{"compound": "CaV2O6", "space_group": "C2/m", "method": "r²SCAN+U", "V/N [Å3/atom]": 12.3}
{"compound": "BaCoO2", "space_group": "P3121", "method": "r²SCAN+U", "V/N [Å3/atom]": 16.8, "expt.": "volume 16.62 Å³/atom (diffraction)"}